DFT results

Lu2RuZn (space group Fm-3m)
functional: phonons alone in r2SCAN, at 300 K
electron λ_mfp (300 K, r2SCAN): 8.0 nm

rhombohedral NaTaO3 (space group R-3)
functional: evGW0 from r2SCAN
evGW0 direct band gap: 7.59 eV
observed: NaTaO3 (perovskite, Pnma): band gap = 4.0 eV (approximate)

tetragonal NbCr2Al (space group P4_2/mmc), wavelength: 633, thickness: 10
functional: PBEsol
average C_abs/V of a small sphere in water (λ = 700–1350 nm): 2.9 μm² per μm³
mean interband contribution to Im ε between 800 and 2500 nm: 62.9

monoclinic KNaCdO2 (space group C2/c)
functional: DD-r2SCANH with spin-orbit coupling
E_g^dir − E_g (DD-r2SCANH): 0.00 eV

trigonal AgScS2 (space group P3_121), no spin
functional: r2SCAN
cell volume per atom: 19.8 A^3/atom

hexagonal LiMgGa (space group P-62m), wavelength: 350, thickness: 10
functional: PBEsol
b*: -2
chroma: 3
planar-surface α_s: 29 %
visible light transmission (VLT) at 10 nm film thickness: 12 %
hyperbolic window width ΔE: 0.00 eV
reflectivity difference ΔR between polarisations at λ = 350 nm: 5 points

NaAsSe2 (space group Cc)
functional: HSE06
calculated band gap: 1.75 eV
observed: NaAsSe2 (Pc): band gap = 1.75 eV (powder, optical absorption edge)

tetragonal Zn2GeSe4 (space group I-4)
functional: HSE06
calculated band gap: 2.05 eV

Na2LiSb (space group P63/mmc)
functional: r2SCAN
calculated Kane energy E_P of the lowest direct interband transition: 3.87 eV
calculated offset of the absorption edge above E_g: 0.11 eV

monoclinic CuTh2Te6 (space group Pm)
functional: r2SCAN+rVV10
cell volume per atom: 31.2 A^3/atom

orthorhombic Zr2PtN (space group Cmcm)
functional: r2SCAN, from the Fermi surface
average plasma frequency: 4.13 eV

trigonal BaSn2I6 (space group P-31m)
functional: r2SCAN+rVV10
density ρ: 4.59 g/cc
signed distance to the hull of all other phases (positive above): 64 meV atom⁻¹
cohesive energy per atom: 2.97 eV/atom